Computed values

According to HSE06, Ge₄RuP₄ [P1, no. 1] (under uniaxial strain of -2.25% in the [100] direction) has a lattice constant a of 4.950 Å, a lattice constant b of 5.774 Å, a lattice constant c of 6.345 Å, a density of 5.350 g/cm³, a mean distance to the nearest neighbour of 2.328 Å and a shortest distance from P to its first shell of neighbours of 2.288 Å.
At the r2SCAN level, Cs3K3Bi2 [P3m1] shows a volume of 51.8 Å³/atom.
At the r2SCAN level, BaPb₂GaO₄F [I4/mcm, no. 140] shows a hole mass (harmonic mean over directions) of 0.739 m_e.
According to PET-OMat-S (machine-learned potential), TaPdCuIn [F-43m] has a volume of 16.5 Å³/atom.
At the vdW-DF-cx level, CsLiZrF₆ [P312, no. 149] ((0001) in-plane biaxial strain of +1.5%) shows a hole mass (harmonic mean over directions) of 2.815 m_e.
At the HSE06+D3 level, Ga₇AlTe₃Se₅ [P3m1, no. 156] (at 4 GPa) shows a computed band gap of 0.95 eV.
According to PBEsol, TiV3O8 [Pm] has a volume of 15.8 Å³/atom.
At the OFR2 level, FePdS₂ [P6̄m2, no. 187] (under uniaxial strain of -2% in the [0001] direction) shows a magnetic moment of 0.25 μB/atom.
At the PBEsol+DMFT level, TiPtSe4 [P2/m] (on the lattice of TiPtS4) shows a largest lasting moment of a d shell in the paramagnet of 0.098 μB, a largest instantaneous moment of a d shell of 1.487 μB and a mass enhancement of the quasiparticles of 1.082.
According to LDA, KTlCdSnS4 [I222] has an electron effective mass of 0.59 m_e.
At the PBEsol level, SrAg₂GeS₄ [Pmn2₁, no. 31] ((100) in-plane biaxial strain of +1.5%) shows an electron effective mass of 0.20 m_e.
At the r2SCAN level, calcium fluorotitanate [Fm3̄m, no. 225] ((001) in-plane biaxial strain of +1%) shows a volume of 17.9 Å³/atom. As measured, unstrained CaTiF6 (R-3m) has a volume of 16.99 Å³/atom (diffraction).